Formula & Symmetry & Case & Theory & Remark & Result & measured \\
\hline
Cu2HgSnSeS2Te & Cm & - & HSE & - & ΔE$_f$ -0.35 eV atom⁻¹ & - \\
Hg4Cd2SeTe5 & Cm & - & HLE16 & - & calculated minimum direct energy gap 0.278 eV & - \\
Au2InBi & Pmmm & - & GGA-PBEsol & - & ΔE$_f$ -0.05 eV atom⁻¹ & - \\
Ti$_3$HfCN$_3$ & P4/mmm, tetragonal & +3% [110] uniaxial strain & r²SCAN & - & mean transverse normal strain -0.661 % & - \\
Cs$_2$AuSb & Cmcm, orthorhombic & - & GGA-PBEsol & doubtful & low-frequency dielectric constant 12.9 & - \\
cyclododecasulfur (sulphur) & - & biaxially strained by +3% in the (001) plane & r2SCANh & - & calculated bandgap 3.13 eV & unstrained S (orthorhombic, Fddd): band gap = 2.6 eV \\
ordered Ba$_{0.25}$Sr$_{0.25}$Ca$_{0.5}$ZnSn & C2/m, monoclinic & - & BEEF-vdW & doubtful: it includes the strain energy of another functional's geometry & ΔE$_f$ -0.50 eV atom⁻¹ & - \\
manganese aluminum boride MAB phase & Cmmm, orthorhombic & biaxially strained by +1.2% in the (001) plane & r²SCAN & - & electronic density of states near the Fermi level (within about 0.2 eV) 0.321 states/eV per atom; spin polarization near E$_F$ 55.46 %; maximum site-projected spin moment 0.552 μ_B; energy difference ΔE with respect to the unstrained lattice 4.467 meV per atom; average in-plane normal stress (+ tensile, − compressive) 6.559 GPa & unstrained Mn2AlB2 (Cmmm): ordered moment = 0.71 μB (for Mn, at 1.6 K, by neutron diffraction) \\
TiMn2Fe5 & I4/mmm & - & r2SCAN+rVV10 & doubtful & calculated bandgap 0.00 eV & - \\
ordered Ba$_{0.5}$Sr$_{0.5}$ZnCl$_4$ & I$\bar{4}$, tetragonal & - & DD-r2SCANH & - & calculated bandgap 7.66 eV & - \\
NaTiS2 & P-3m1 & at 15 GPa & AM05 & - & electronic density of states near the Fermi level (within about 0.2 eV) 0.423 states/eV per atom; average electron speed at the Fermi level 4.341 10⁵ m/s & - \\
IrRh3 & Pm-3m & - & r²SCAN & - & single-crystal elastic constant C44 216.7 GPa; Hill-averaged Poisson ratio 0.253; polycrystalline longitudinal sound velocity 6.064 km s⁻¹; transverse acoustic velocity v$_T$ in polycrystalline form 3.489 km s⁻¹; Debye temperature derived from elastic moduli 479.9 K & - \\
1T-PtS2 & P-3m1 & - & HSE06+D3(BJ) & doubtful: it includes the strain energy of another functional's geometry & ΔE$_f$ -0.51 eV atom⁻¹ & formation enthalpy = -108.8 kJ/mol \\
K$_2$AgAuSe$_2$ & C2/m, monoclinic & lattice parameters set to K$_2$AgAuS$_2$ values & DSH & - & calculated minimum direct energy gap 3.925 eV & - \\
WO3 & Pbcn & -1% biaxial strain in the (001) plane & HSE & doubtful: the result may have an error that comes from the set-up or the analysis & m$_e$* 0.41 m_e & unstrained WO3 (P21/c): electron mass = 0.9 m_e (298 K, approximate value) \\
ordered Ge$_{0.2}$Si$_{0.8}$ & Imm2, orthorhombic & - & r²SCAN & - & volume 20.6 Å³/atom & - \\